DFT-HSE06 predicts that Co2HfSi2 (I4/mmm, No. 139) (remark: without LO-TO splitting) has a highest phonon wavenumber at q = 0 (without LO–TO splitting) of 534 cm^-1. rVV10 predicts that CaCl2I2Pb (P-1, No. 2) has a bulk modulus K of 16 GPa. HISS gives AgBaBr3 (C2/m, No. 12) a calculated VBM–CBM gap of 4.6 eV. OFR2 gives ScMoV4 (F-43m) a density of states within about 0.2 eV of the Fermi energy of 1.934 states/eV per atom. PET-OMat-S (machine-learned potential) gives CrNb5 (Cmmm, No. 65) (external pressure of 20 GPa) a min. optical phonon freq. at Γ (imag. as negative) of 132.7 cm^-1. GW (G₀W₀@HSE06) predicts that LaNaNbO6Sc (R3, No. 146) has a calculated VBM–CBM gap of 6.3 eV. DFT-r2SCAN predicts that Ge4IrPd (P4/mmm, No. 123) has a density of 9.297 g/cm³, a mean NN distance of 2.568 Å, a unit-cell parameter a of 4.244 Å, a length of lattice vector c of 5.843 Å and a mean distance between the palladium site and the 8 closest atoms of 2.588 Å. DFT-r2SCAN predicts that antiperovskite OSnSr3 (Pm-3m, No. 221) (+0.8% uniaxial strain parallel to [001]) has a strain energy of 0.469 meV per atom and a uniaxial stress σ (positive in tension) of 0.671 GPa. vdW-DF-cx predicts that Ni2ReTi3 (P4/mmm, No. 123) (remark: without LO-TO splitting) has a highest phonon wavenumber at q = 0 (without LO–TO splitting) of 306 cm^-1. DFT (LDA) predicts that MoNiW2 (P4/mmm, No. 123) has a calculated VBM–CBM gap of 0.0 eV. DFT (LDA) predicts that FeNiCo2Ge8 (Immm) (remark: doubtful: it includes the strain energy of another functional's geometry) has a ΔEf of 0.0 eV/atom. DFT-r2SCAN gives AuZn (I41/amd) a volume of 16 Å³ per atom. In the lab, AuZn (Pm-3m) shows a volume of 15.48 Å³/atom (diffraction). DFT-PBEsol gives GeSi (P2_1, No. 4) (remark: doubtful) a total (electronic + ionic) dielectric constant of 29. PET-MAD-S 1.6 (machine-learned potential) predicts that Mo3V (Immm, No. 71) (remark: without LO-TO splitting) has a highest phonon wavenumber at q = 0 (without LO–TO splitting) of 250 cm^-1. SevenNet-0 (machine-learned potential) gives NaFe2IO6 (R3) a volume of 12 Å³ per atom. DFT-r2SCAN predicts that IKO6Pt (P312, No. 149) has a calculated smallest direct gap of 2.642 eV.